First-principles data

formula & space group & case & theory & remark & result & expt. \\
\hline
rhombohedral dibismuth tritelluride & R-3m & - & HSEsol & - & highest zone-center phonon frequency with LO-TO splitting 149 1/cm & - \\
Ni2MnGa & Fm-3m & - & HSEsol & - & ΔH$_{f}$ -0.49 eV per atom & formation enthalpy -119.2 kJ/mol, or -0.3089 eV/atom (298 K, direct reaction calorimetry) \\
tetragonal caesium superoxide & I4/mmm & - & LAK & - & V/N 23.4 A^3/atom & volume 24.55 Å³/atom (diffraction) \\
magnesium ditantalate & P4$_{2}$/mnm & on the r2SCAN+D4 structure & r2SCAN & - & high-frequency dielectric constant ε$_{∞}$ 4.68 & - \\
RhSi & P21/c & - & PBEsol & - & V/N 13.0 A^3/atom & volume 13.04 Å³/atom (diffraction) \\
Cd$_{4}$P$_{2}$I$_{3}$ & Pbca & - & SCAN & - & a-axis length 12.654 Å; lattice constant b 13.002 Å; c 12.757 Å & a = 12.654, b = 12.89, c = 12.725 Å (diffraction, on the paper's own axes) \\
CrB-type scandium monosilicide & - & - & r2SCAN & - & V/N 18.1 A^3/atom & - \\
CdBi$_{2}$S$_{4}$ & C2/m & - & r2SCAN & - & ΔH$_{f}$ -0.54 eV per atom & - \\
dithallium tritelluride & Cc & on the r2SCAN+rVV10 structure & r2SCAN0 & - & calculated minimum direct band gap 1.89 eV & Tl2Te3 (C2/c): band gap 0.7 eV \\
Ti$_{2}$GeC MAX phase & P6$_{3}$/mmc & - & rVV10 & - & B$_{0}$ 150 GPa & bulk modulus 211 GPa (298 K, compression) \\
zinc-blende indium monoarsenide & F-43m & - & LAK & - & shear modulus (isotropic average) 29.0 GPa; effective isotropic Young modulus Y 73.4 GPa; Poisson's ratio (polycrystalline average) 0.265; elastic tensor component C$_{11}$ 78.6 GPa; elastic tensor component C$_{12}$ 38.8 GPa; elastic tensor component C$_{13}$ 38.8 GPa & shear modulus 28 GPa, Young's modulus 74 GPa, Poisson's ratio 0.28 (polycrystal), C11 83.29 GPa (single crystal, 293 K), C12 45.26 GPa \\
Zn3As2 & P42/nmc & - & LDA & - & a-axis length 8.179 Å; c 11.472 Å & a = 8.316, c = 11.76 Å (Zn3P2 type) \\
barium dihydride & Pnma & - & BEEF-vdW, with its ensemble's spread & - & ΔH$_{f}$ -0.55 eV per atom & formation enthalpy -171.2 kJ/mol, or -0.5915 eV/atom (298 K) \\
CeB6 & Pm-3m & - & RPBE & - & a-axis length 4.147 Å & a = 4.14 Å (CaB6 type (D21)) \\
hafnium indium carbide MAX phase & - & - & LDA & - & a-axis length 3.262 Å; c 14.553 Å & a = 3.304 Å (powder, X-ray diffraction) \\
paramelaconite (Cu$_{4}$O$_{3}$) & - & - & rVV10 & in its own antiferromagnetic order & total magnetic moment per atom 0.00 Bohr magnetons per atom & - \\
Sr-åkermanite (Sr2MgSi2O7) & P-421m & on the r2SCAN structure & HSE06 & - & calculated minimum direct band gap 6.62 eV & - \\
NaSb & P21/c & - & vdW-DF3-opt2 & - & calculated minimum direct band gap 0.57 eV & band gap 0.82 eV \\
B1 lithium chloride & - & on the r2SCAN structure & RPA & - & cohesion energy 3.39 eV per atom & cohesive energy 3.4 eV per atom \\
In$_{3}$Gd & Pm-3m & - & r2SCAN+D4 & in its own antiferromagnetic order & total magnetic moment per atom 0.00 Bohr magnetons per atom & - \\
brownmillerite dicalcium ferrite & - & - & r2SCAN+rVV10 & - & calculated minimum direct band gap 1.31 eV & - \\
8H hexagonal perovskite Ta$_{3}$Ba$_{4}$LiO$_{12}$ & - & - & r2SCAN0 & - & calculated E$_{g}$ 5.85 eV & - \\
hexagonal close-packed yttrium & - & - & vdW-DF-cx & - & total magnetic moment per atom 0.00 Bohr magnetons per atom & - \\
NaCl-type barium monotelluride & - & - & HSE06 & - & calculated minimum direct band gap 2.72 eV & - \\